DFT results

| Crystal | Space group | System | Method | Remark | Result | measured |
|---|---|---|---|---|---|---|
| ScLuO3 | R-3c | - | SevenNet-0+D3(BJ) (machine-learned potential) | - | Voigt–Reuss–Hill shear modulus 42.52 GPa; Hill-averaged Young's modulus 115.7 GPa; elastic stiffness constant C11 259.3 GPa; elastic stiffness constant C12 203.2 GPa; elastic stiffness constant C13 73.99 GPa; elastic stiffness constant C33 148.3 GPa | - |
| Al2GaAs3 | I-4m2 | - | GFN1-xTB (tight binding) | without LO-TO splitting | ω_max(Γ) 352 cm-1 | - |
| GeBi2Te4 | I-4m2 | - | rev-vdW-DF2 | - | V/N 34.6 Å3/atom | GeBi2Te4 (R-3m): volume = 29.61 Å³/atom (diffraction) |
| In2PAs | Pmn21 | -1% uniaxial strain along [100] | DFT-PBE | - | strain energy 0.788 meV/atom; σ_uniaxial (tensile > 0) -0.779 GPa | - |
| Cd3Ga2SnO8 | Cm | - | MACE-MPA-0 (machine-learned potential) | - | lowest optical-branch frequency at the BZ center (negative for an imaginary mode) 58.63 cm-1 | - |
| AgAsS2 | R-3 | +2% biaxial strain in the (0001) plane | DFT-PBEsol | - | a-axis length 14.02 Å; lattice parameter c 8.713 Å; mass density 4.978 g/cm3; nearest-neighbor distance averaged over all atoms 2.340 Å; d_min(Ag–first shell) 2.538 Å; largest Ag–ligand distance in the first coordination shell 2.740 Å | unstrained AgAsS2 (trechmannite, R-3): a = 13.967, c = 9.135 Å (synthetic, hexagonal axes), density = 4.7 g/cm³ |
| orthorhombic NbTiSe₄ | Cmmm, orthorhombic | - | DFT-PBE | - | total density of states (TDOS) at E_F 0.569 states/eV per atom | - |
| trigonal Al₂Cu₂Ag₂Au₃ | P3m1, trigonal | at 6 GPa | DFT (LDA) | - | mean density of states in a window of roughly ±0.2 eV centred on E_F 0.272 states/eV per atom | - |
| TiGe | F-43m | - | DFT-PBE | - | V/N 24.9 Å3/atom | - |
| PbO | - | sheet, -2% biaxial strain in its plane | HSE06@PBE | - | ionization potential (IP) 5.49 eV | - |
| MgCuS2 | P4mm | - | r2SCAN+rVV10 | doubtful | mean density of states in a window of roughly ±0.4 eV centred on E_F 0.291 states/eV per atom | - |
| rhombohedral NbCo₃Li₂O₈ | R3̄m, rhombohedral | -3% axial strain in the [11̄00] direction | PET-MAD-S 1.6+D3(BJ) (machine-learned potential) | - | V/N 9.3 Å3/atom | - |
| hexagonal W₂Zr₃Si₃ | P6₃/mcm, hexagonal | - | DFT-PBEsol | - | mean density of states in a window of roughly ±0.4 eV centred on E_F 0.540 states/eV per atom | - |
| monoclinic Nb₂TaTi₂N₅ | C2/m, monoclinic | - | DFT-PBEsol | - | V/N 10.0 Å3/atom | - |
| trigonal HgCd₅S₃Se₃ | P3m1, trigonal | - | MACE-MPA-0 (machine-learned potential) | - | lowest optical-branch frequency at the BZ center (negative for an imaginary mode) 18.62 cm-1 | - |
| trigonal Al₂W₃Ti₃C₄ | P3m1, trigonal | same cell size and shape as Zr₃W₃Al₂C₄ | optB86b-vdW | - | mean density of states in a window of roughly ±0.4 eV centred on E_F 0.475 states/eV per atom | - |